Computed values

At the rev-vdW-DF2 level, a (010) slab of IrNiGeSi in Pmc21, no. 26 (film thickness 11.8 Å) shows an E_vac − E_F of 5.0 eV.
According to DFT-PBE, a neutral Co vacancy in LiCoF4 in P21/c (36-atom cell, from the pure elements) (remark: not the ground state; doubtful) has a formation energy E_f of 5.7 eV.
According to DFT-PBE, CaCuP in P63/mmc has a lattice parameter a of 4.039 Å and a c-axis lattice parameter of 7.937 Å. Experiment gives CaCuP (P63/mmc) a = 4.06, c = 7.811 Å (powder XRD).
According to DFT-PBE, Sb at the Ge position (Sb(Ge)) (next to 4 Ge) in Ge3C in P-3m1, no. 164 (substituted fraction x = 1/24) has a substitution energy E_sub of 1.4 eV.
According to DFT-PBE, Ge at the Al position (Ge(Al)) (site 2 of 5) in NbWAl10 in P312, no. 149 (substituted fraction x = 1/30) (remark: doubtful: the average over energy may be far from the value at the Fermi level itself, and can even change the other way) has a N(E) within ~0.4 eV of E_F of 0.255 states/eV per atom.
According to DFT-PBE, the (001) surface of ZrTa2Si6 in C222 (13.4 Å film) has a N(E) within ~0.2 eV of E_F of 0.431 states/eV per atom.
According to DFT-PBE, a (110) slab of L10 NiPd in P4/mmm, no. 123 (film thickness 3.8 Å) has an E_vac − E_F of 4.8 eV.
At the DFT (LDA) level, Cr at the W position (Cr(W)) in TaWTe4 in P-6m2, no. 187 (substituted fraction x = 1/4) (remark: doubtful: it includes the strain energy of another functional's geometry) shows a substitution energy E_sub of 0.1 eV.
According to DFT-PBE, a (100) slab of Nb2CN in Imm2, no. 44 (film thickness 9.0 Å) has a mean nearest-neighbor separation of 2.152 Å, a film thickness measured between the outermost atomic centers of 7.308 Å and a minimum distance between any two atoms of 2.019 Å.
At the DFT (LDA) level, a (11-20) slab of ordered Ga0.125Al0.875 in R-3m, no. 166 (film thickness 4.1 Å) shows an E_vac − E_F of 4.4 eV.
According to DFT (r2SCAN), Cd at the Mg position (Cd(Mg)) in Mg2Ag in I4/mmm, no. 139 (substituted fraction x = 1/18) (remark: doubtful) has a substitution energy E_sub of 0.0 eV.
At the hybrid DFT (HSE06) level, a (001) film of strontium dihydride (SrH2) (thickness ≈ 14 Å, Br substituted for the outermost H) shows an IP of 6.6 eV.
According to optB86b-vdW, a (100) slab of orthorhombic dibismuth triselenide in Pnma, no. 62 (film thickness 17.5 Å) has an IP of 5.5 eV.
According to DFT-PBEsol, Cd3Zn2S3Se2 in R3m has an E_form of -0.6 eV/atom.
At the r2SCAN+D3(BJ)-ATM level, a neutral Ag interstitial in ScAgGe in P31m (27-atom cell, from the pure elements) (remark: doubtful: it includes the strain energy of another functional's geometry) shows a formation energy E_f of 3.5 eV.
According to vdW-DF2, Sb at the Si position (Sb(Si)) (site 2 of 4) in Ir2PtNiSi4 in Pm, no. 6 (substituted fraction x = 1/16) (remark: doubtful: it includes the strain energy of another functional's geometry) has a substitution energy E_sub of 1.9 eV.
At the DFT-PBE level, Si3Ge in P-4m2 shows an average volume per atom of 21 Å³/atom.
At the PW91 level, a (001) slab of galena (lead monosulfide) in Fm-3m, no. 225 (film thickness 8.9 Å) shows a conduction band minimum below the vacuum level of 3.4 eV. When PbS (Fm-3m) is measured, the electron affinity is 4.6 eV (300 K).
According to DFT-PBEsol, CsTiICl2 in P4/mmm, no. 123 has a magnetic moment per atom of 0.4 Bohr magnetons per atom.
According to AM05, AuCu3-type LaPb3 has a N(E) within ~0.4 eV of E_F of 0.613 states/eV per atom.
According to DFT (LDA), 2H delafossite copper(I) gallium oxide has a theoretical largest gap near E_F of 0.852 eV and a theoretical HOMO-LUMO gap of 0.852 eV. Experimentally, CuGaO2 (phase not stated) has an optical gap of 3.6 eV (direct absorption edge, at F and L points).
According to PBE+D3(BJ), a sheet of zirconium chloronitride (ZrNCl) in R-3m, no. 166 (layer count 3) has an energy of cleavage of 0.3 J/m^2.
At the PBE+D3(BJ) level, a neutral Zr-on-W antisite in WZrS3Se in P3m1 (24-atom cell) (remark: doubtful: the average over energy may be far from the value at the Fermi level itself, and can even change the other way) shows a N(E) within ~0.4 eV of E_F of 0.426 states/eV per atom.
At the PBE+D3(BJ) level, a sheet of InSbSe3 in R3m, no. 160 (layer count 2) (remark: doubtful) shows an IP of 4.9 eV.